Simulation summary

Task: estimate the SevenNet-0+D3(BJ) (machine-learned potential) result for Cd4S2SeTe [P3m1] (remark: without LO-TO splitting).
Answer: highest optical phonon frequency at Γ 271 cm^-1

Q: What does GFN1-xTB (tight binding) give for 2H-WSe2 [P63/mmc] (+2% biaxial strain in the (0001) plane) (remark: without LO-TO splitting)?
A: The highest optical phonon frequency at Γ is 303 cm^-1.
Measurements on unstrained WSe2 (P63/mmc) find a highest zone-centre phonon of 310 cm⁻¹ (resonant Raman scattering).

Q: What does PET-OMat-S (machine-learned potential) give for ordered Hg0.5Zn0.5Se [P3m1] (remark: without LO-TO splitting)?
A: The highest optical phonon frequency at Γ is 194 cm^-1.

Q: What does GGA-PBEsol give for Ba3ZrSn2O9 [P4/mmm] (remark: without LO-TO splitting)?
A: The highest optical phonon frequency at Γ is 714 cm^-1.

Q: What does r²SCAN give for HgZn2Te3 [P63mc] (remark: without LO-TO splitting)?
A: The highest optical phonon frequency at Γ is 195 cm^-1.

Q: What does MACE-MPA-0 (machine-learned potential) give for LaCu2 [P6/mmm] (remark: without LO-TO splitting)?
A: The highest optical phonon frequency at Γ is 171 cm^-1.

Q: What does GGA-PBE give for NaCl-type SrTe (remark: without LO-TO splitting)?
A: The highest optical phonon frequency at Γ is 117 cm^-1.

Q: What does PET-OMat-S (machine-learned potential) give for TiSiC2 [P3m1] (+1% biaxial strain in the (0001) plane) (remark: without LO-TO splitting)?
A: The highest optical phonon frequency at Γ is 724 cm^-1.

Q: What does PET-OMAD-S (machine-learned potential) give for CuPt-ordered InGaAs2 [R3m] (-1.5% biaxial strain in the (0001) plane, other dimensions held) (remark: without LO-TO splitting)?
A: The highest optical phonon frequency at Γ is 248 cm^-1.

Task: estimate the PET-MAD-S 1.6 (machine-learned potential) result for CGeSi4 [Imm2] (remark: without LO-TO splitting).
Answer: highest optical phonon frequency at Γ 615 cm^-1

Task: estimate the CHGNet 0.3.0 (machine-learned potential) result for In2AlAs2Sb [Imm2] (-1% uniaxial strain along [001]) (remark: without LO-TO splitting).
Answer: highest optical phonon frequency at Γ 258 cm^-1

Q: What does SevenNet-0 (machine-learned potential) give for CrMoC2 [R-3m] (remark: without LO-TO splitting)?
A: The highest optical phonon frequency at Γ is 624 cm^-1.

Task: estimate the GGA-PBEsol result for Ag4OS [P-43m] (remark: without LO-TO splitting).
Answer: highest optical phonon frequency at Γ 515 cm^-1

Task: estimate the r²SCAN result for WZ GaAs (remark: without LO-TO splitting).
Answer: highest optical phonon frequency at Γ 271 cm^-1
Experiment gives GaAs (P63mc) a highest zone-centre phonon of 267 cm⁻¹ (nanostructure, Raman scattering at room temperature).

Task: estimate the PET-MAD-S 1.6 (machine-learned potential) result for ordered Ta0.5Nb0.5Se4 [P422] (remark: without LO-TO splitting).
Answer: highest optical phonon frequency at Γ 233 cm^-1

Task: estimate the GGA-PBE result for an atomically thin sheet of TiSSe (on the lattice of SnSSe) (remark: without LO-TO splitting).
Answer: highest optical phonon frequency at Γ 282 cm^-1